DFT results

## tetragonal PbTiO3, +2.4% [001] uniaxial strain
PBE results
calculated smallest direct gap: 2.845 eV

## Sn2GeSi5 [Cm]
HSEsol results
remark: doubtful: the gap is so narrow that the bands may be crossed or inverted
calculated smallest direct gap: 0.193 eV

## Li5AgO2S [P4/mmm]
PBE0@PBE results
calculated smallest direct gap: 4.321 eV

## Rb4Br3Cl [Im-3m], at the lattice parameters of Cs4Br3Cl
WC results
calculated smallest direct gap: 3.797 eV

## SnGeS2 [Cmc21]
HSE06@PBE results
calculated smallest direct gap: 1.574 eV

## Ca3SnO [Pm-3m], on the lattice of Sr3SnO
PBEsol results
remark: doubtful: the gap is so narrow that the bands may be crossed or inverted
calculated smallest direct gap: 0.079 eV

## Cu2O [Pn-3m], +2% uniaxial strain along [110]
PBE results
calculated smallest direct gap: 0.446 eV
observed: unstrained Cu2O (Pn-3m): band gap = 2.17 eV

## Ag5PS4 [Cmc21]
HSEsol results
calculated smallest direct gap: 1.696 eV

## ZnSiN2 [P3m1], +2.25% equibiaxial strain in (0001), other strain components zero
PBE results
calculated smallest direct gap: 0.388 eV

## KAgTe [P4/nmm], +1.5% [100] uniaxial strain
RPBE results
calculated smallest direct gap: 0.980 eV

## Pb2ZrTiO6 [P4mm], -4.5% equibiaxial strain in (001), other strain components zero
PBEsol results
calculated smallest direct gap: 2.465 eV

## HfTiO4 [R-3m]
PBE results
calculated smallest direct gap: 1.870 eV

## ZrO2 [Pca21], +2.4% [100] uniaxial strain
HSE06@PBE results
calculated smallest direct gap: 6.014 eV
observed: unstrained ZrO2 (monoclinic, P21/c): smallest direct gap = 5.3 eV (electron energy loss spectroscopy)

## Janus SnSSe [P3m1], +1% equibiaxial strain in (0001), other strain components zero
LDA (VWN) results
calculated smallest direct gap: 0.833 eV

## HgPbSSe [P3m1]
PBEsol results
calculated smallest direct gap: 0.505 eV

## ZrSe2, ultrathin sheet, at the lattice parameters of SnSe2
HSEsol results
calculated smallest direct gap: 1.883 eV

## GeSi2O6 [C222]
HSE06@PBE results
calculated smallest direct gap: 6.430 eV

## KBBF (KBe2BO3F2), (0001) biaxial strain, ε = -1.5%
PBE0@PBE results
calculated smallest direct gap: 8.477 eV
observed: unstrained KBe2BO3F2 (R32): optical gap = 8.43 eV (UV absorption edge)

## Hg3S2Se [C2]
PBE+D3(BJ) results
calculated smallest direct gap: 0.980 eV

## LiSbO2 [P4mm]
HSE06@PBE results
remark: doubtful: the step to a band edge, which was taken from another method's bands, may not hold here
calculated smallest direct gap: 1.762 eV

## gamma-InSe [R3m]
HSE06@PBE results
calculated smallest direct gap: 0.847 eV
observed: smallest direct gap = 1.35 eV (rhombohedral)

## WO3 [P4/nmm], at 8 GPa
HSE06@PBE results
calculated smallest direct gap: 2.242 eV
observed: WO3 (P21/c) at ambient pressure: smallest direct gap = 3.5 eV (direct optical gap, photoelectrochemical)

## HfZr2TiO8 [C222]
LDA results
calculated smallest direct gap: 2.978 eV

## InAlPSb [Pmm2], +1.5% equibiaxial strain in (010), other strain components zero
GW (G₀W₀@PBE) results
calculated smallest direct gap: 0.683 eV

## Sb2O3 [P-3m1], P = 3 GPa
PBE0@PBE results
calculated smallest direct gap: 2.152 eV
observed: Sb2O3 (Pccn) at ambient pressure: band gap = 3.32 eV (powder, UV-Vis diffuse reflectance)

## SiO2 [C2/c], +0.8% [001] uniaxial strain
HSE06@PBE results
calculated smallest direct gap: 7.481 eV
observed: unstrained SiO2 (P42/mnm): optical gap = 8.75 eV (single crystal, 290 K, optical absorption threshold)

## SnS2, ultrathin sheet, under an in-plane biaxial strain of +1.5%
PBE0@PBE results
calculated smallest direct gap: 3.467 eV

## chalcopyrite AgGaSe2 [I-42d], -3.6% biaxial strain in the (001) plane
PBEsol results
calculated smallest direct gap: 0.292 eV
observed: unstrained AgGaSe2 (chalcopyrite, I-42d): band gap = 1.74 eV (direct)

## Sn3GeSi2N8 [Pm]
HSE06@PBE results
calculated smallest direct gap: 2.486 eV

## YScO3 [P63/mmc]
PBE results
calculated smallest direct gap: 3.211 eV

## vacancy-ordered double perovskite Cs2SnCl6 [Fm-3m], +0.8% [001] uniaxial strain
PBEsol results
calculated smallest direct gap: 2.593 eV
observed: unstrained Cs2SnCl6 (vacancy-ordered double perovskite, Fm-3m): band gap = 3.9 eV

## ZrTiO4 [I-4m2], +3% [001] uniaxial strain
GW (G₀W₀@PBEsol) results
calculated smallest direct gap: 4.217 eV
observed: unstrained ZrTiO4 (alloy, Pbcn): band gap = 3.65 eV (diffuse reflectance at room temperature)